First-principles data

1. GaAlN2 (space group P3m1), -0.5% biaxial strain in the (0001) plane: PBE calculated band gap 2.72 eV
2. Ag₂BaSe₂ (space group I4/mmm), under biaxial strain of +2% in the (001) plane, other dimensions fixed: HSE06@PBE calculated band gap 1.17 eV
3. cubic TiSrO₃ (space group Pm-3m), under biaxial strain of +0.8% in the (001) plane: TASK calculated band gap 2.57 eV [expt.: unstrained TiSrO3 (cubic perovskite, Pm-3m): band gap = 3.25 eV]
4. chalcopyrite BeSiN₂, uniaxial strain ε = +2.4% along [001]: PBE0@PBE calculated band gap 5.48 eV
5. Ba2ZrTiO6 (space group P4mm), started as P4mm: HSEsol calculated band gap 3.86 eV [expt.: Ba2ZrTiO6 (alloy, Pm-3m): band gap = 3.3 eV (diffuse reflectance)]
6. Ge4SSe3 (space group Pm), +1% biaxial strain in the (001) plane: HSE06@PBE calculated band gap 1.54 eV [expt.: GeS0.25Se0.75 (alloy, Pnma): band gap = 1.27 eV (nanostructure, diffuse reflectance)]
7. AgH4GaO4 (space group P2/m), at 2 GPa: HSE06@PBE calculated band gap 2.70 eV
8. NbYO₄ (space group I4₁/a), using the YVO₄ cell parameters: HSE06 calculated band gap 5.50 eV [expt.: unstrained NbYO4 (C2/c): optical gap = 4.3 eV (luminescence excitation spectrum)]
9. cubic BaTiO3 (space group Pm-3m), +4.5% uniaxial strain along [001], other dimensions held: GW (G0W0@PBEsol) calculated band gap 2.96 eV [expt.: unstrained BaTiO3 (Pm-3m): band gap = 3.41 eV (thermal gap from high-temperature equilibrium conductivity (above 600 C), conductivity minimum vs PO2)]
10. AlGaAsSb (space group R3m), [0001]–[1-100] shear strain: +6.75%: PBE calculated band gap 0.00 eV
11. zinc-blende GaN, under biaxial strain of +2.4% in the (001) plane: HSE06@PBE calculated band gap 2.71 eV [expt.: unstrained GaN (zincblende, F-43m): band gap = 3.23 eV (direct, modulated photoreflectance)]
12. SiTe₂, 2D form: LDA calculated band gap 0.00 eV
13. WGeSi (space group Cmcm): r2SCAN calculated band gap 0.00 eV
14. cubic K2SiF6 (space group Fm-3m), -1.5% uniaxial strain along [111]: PBEsol calculated band gap 7.48 eV [expt.: unstrained K2SiF6 (Fm-3m): optical gap = 9.6 eV (powder, 7.3 K, exciton peak in synchrotron VUV luminescence excitation spectrum)]
15. Ga₅P₂As₃ (space group R3m): PBEsol+D3 calculated band gap 0.99 eV [expt.: GaAs0.6P0.4 (alloy, F-43m): band gap = 1.91 eV (300 K)]
16. Ru₂ZrN₃ (space group I4/mmm), using the ZrNb₂N₃ cell parameters: optB88-vdW calculated band gap 0.00 eV
17. AlB3N4 (space group P-6m2), at 2 GPa: PBE0 calculated band gap 5.59 eV
18. ZnHgCdS₃ (space group Imm2), [001]–[100] shear strain: +6.75%: HSE06@PBE calculated band gap 1.68 eV
19. TiSiC₂ (space group P6₃mc), using the HfSiC₂ cell parameters: HSEsol calculated band gap 1.84 eV
20. Ta₃PbC₂Ge₂ (space group Cmm2): PBE calculated band gap 0.00 eV
21. AuIrMo₆ (space group Pm-3), under biaxial strain of +1% in the (110) plane: PBE calculated band gap 0.00 eV
22. PtKCsCl₃Br₃ (space group R3m), using the CsRbPtCl₃Br₃ cell parameters: PBE calculated band gap 1.66 eV
23. Mo2S3Se (space group P3m1): GW (G0W0@PBE) calculated band gap 1.02 eV [expt.: Mo2S3Se (alloy, P63/mmc): optical gap = 1.79 eV (1 layer, photoluminescence)]
24. Sn₃PtP₂ (space group P1), under biaxial strain of -2.4% in the (001) plane: LAK calculated band gap 0.00 eV
25. SnGeBi4Te8, sheet, +0.75% uniaxial strain in its plane, at right angles to a shortest lattice vector: HSE06@PBE calculated band gap 0.98 eV
26. ReSSe, 2D form: MS2 calculated band gap 0.00 eV
27. ZnCdMg₂O₄ (space group C2): HSE06@PBE calculated band gap 3.52 eV
28. Sn₂CuAg₂Pd₃ (space group Pmm2): LDA (VWN) calculated band gap 0.00 eV
29. ZrHfC₂O₈ (space group I-4m2), at 1.5 GPa: HSE06@PBE calculated band gap 6.52 eV
30. ZrHfO₄ (space group Cmmm): GW (G0W0@PBE) calculated band gap 5.32 eV
31. GeSi₅N₈ (space group Pm), under biaxial strain of -2.4% in the (001) plane: GFN1-xTB (tight binding) calculated band gap 4.02 eV
32. GaAlAs2 (space group P3m1), at 0.5 GPa: PBE0@PBE calculated band gap 2.25 eV